1. AgSnI3 [P1, #1]: hybrid DFT (HSE06) calculated band gap 1.83 eV
2. Be2PbZnTe4 [P3m1]: DFT (PBEsol) calculated band gap 0.26 eV
3. SrLa2Al2 [Cmmm, #65]: hybrid DFT (HSE06) calculated band gap 0.00 eV
4. ordered Sn0.2Ge0.2Si0.6 [R3m, #160]: HISS calculated band gap 0.57 eV
5. Pd2Au3In3 [P-62m, #189]: AM05 calculated band gap 0.00 eV
6. Cu3PSe4 [I-42m]: LDA+U calculated band gap 0.70 eV [measured: Cu3PSe4 (Pmn21): band gap = 1.35 eV (optical band gap)]
7. AgCdAlS3 [Cm, #8]: hybrid DFT (HSE06) calculated band gap 2.01 eV
8. magnesium metasilicate [R32, #155], at 6 GPa: GW (G0W0 from r2SCAN) calculated band gap 8.69 eV [measured: MgSiO3 (enstatite, Pbca) at ambient pressure: band gap = 8.8 eV (300 K, normal-incidence specular reflectance)]
9. ZnAlSbTe [R3m, #160], +1% uniaxial strain along [1-100]: hybrid DFT (HSE06) calculated band gap 1.97 eV
10. CaNiS2 [Cmcm, #63]: hybrid DFT (HSE06) (remark: doubtful) calculated band gap 0.78 eV
11. half-Heusler lanthanum platinum bismuthide: HISS+SOC calculated band gap 0.00 eV
12. zincblende magnesium selenide [F-43m, #216], +1.2% shear strain between [001] and [110]: DFT (PBEsol) calculated band gap 2.48 eV [measured: unstrained MgSe (zinc blende, F-43m): band gap = 4.05 eV (300 K)]
13. SrAg2InGe [Imm2, #44]: DFT (r2SCAN) calculated band gap 0.00 eV
14. RbBaBi [P4/nmm]: MGGAC calculated band gap 1.47 eV
15. V2CO [I41/amd, #141], on the lattice of Ti2CO: AM05+U calculated band gap 0.00 eV
16. ZnCdGa4O8 [C2/m, #12]: HISS calculated band gap 3.92 eV
17. Heusler MnCo2Si [Fm-3m, #225], +1.5% biaxial strain in the (110) plane: hybrid DFT (HSE06) calculated band gap 0.00 eV [measured: unstrained MnCo2Si (full-Heusler, Fm-3m): band gap = 0 eV (metallic, no gap)]
18. ScAl5N6 [P-4m2, #115], +1.6% biaxial strain in the (110) plane, other dimensions held: hybrid DFT (HSE06) calculated band gap 3.82 eV
19. Sc4Bi3Te [Cmmm, #65]: hybrid DFT (HSE06) calculated band gap 0.00 eV
20. B4N3As [P3m1, #156]: DFT (PBEsol) calculated band gap 0.00 eV
21. Cd2BeSSe2 [P3m1, #156]: HSE03 calculated band gap 1.79 eV
22. Ag2ZnSiS2Te2 [C2, #5]: r2SCAN+SOC calculated band gap 1.02 eV
23. potassium hexafluorobromate [R-3m, #166]: DD-RSH-CAM calculated band gap 7.89 eV
24. Zr2NbMo3 [R-3m, #166]: HSEsol+SOC calculated band gap 0.00 eV